crystal  space group  case  functional  remark  result  experiment
rhombohedral WS2  -  -  PBE+D3(BJ)  -  volume 17 Å³/atom  volume = 17.74 Å³/atom (diffraction)
Y4As2S3  P-6m2  -  PET-MAD-S 1.6+D3(BJ) (machine-learned potential)  -  shear modulus (Hill average) 35.60 GPa; Young's modulus (Hill average) 91.44 GPa; elastic constant C11 125.1 GPa; elastic constant C12 60.78 GPa; elastic constant C13 31.26 GPa; elastic constant C33 139.2 GPa  -
CdS (cadmium sulfide)  -  2D slab  PET-OMat-S (machine-learned potential)  without LO-TO splitting  highest zone-center phonon frequency 213 cm-1  -
MoZrS4 (molybdenum zirconium sulfide)  P-6m2  on the lattice of MoReS4  PBE+D3(BJ)  -  mean distance to the nearest neighbour 2.437 Å; mean distance from the Zr site to its 6 nearest neighbours 2.481 Å  -
RbAgCuBr4 (rubidium silver copper bromide)  I-4m2  -  r²SCAN  -  volume 35 Å³/atom  -
Mg2ZnO3  P-3m1  +2% uniaxial strain along [0001]  PET-OMAD-S (machine-learned potential)  -  energy relative to the unstrained cell 3.536 meV/atom; uniaxial stress, positive in tension 5.945 GPa  -
LuBiAl2O6 (lutetium bismuth aluminum oxide)  P4/mmm  at 2.5 GPa  GGA-PBE  without LO-TO splitting  highest zone-center phonon frequency 791 cm-1  -
Hf2TiS6 (hafnium titanium sulfide)  P-3m1  +0.8% biaxial strain in the (0001) plane  LDA  -  calculated smallest direct gap 0.261 eV  -
ScTaSbP  P-6m2  -  GGA-PBE  -  density of states within about 0.2 eV of the Fermi level 0.393 states/eV per atom  -
ordered Cd0.75Hg0.25Te  Pm  -1.5% uniaxial strain along [010]  r²SCAN  -  calculated smallest direct gap 0.568 eV  Cd0.75Hg0.25Te (alloy, F-43m): optical gap = 1.15 eV (film, electrodeposited as x = 0.72, annealed at 300 C with Hg loss, optical absorption)
Na5InSe2S2  P21  +1% uniaxial strain along [001]  LDA  -  hole mass (harmonic mean over directions) 0.515 m_e  -
ScNbCS  R3m  -  r²SCAN  -  lattice constant a 3.347 Å; lattice constant c 17.80 Å; density 5.250 g/cm³; mean distance to the nearest neighbour 2.334 Å  -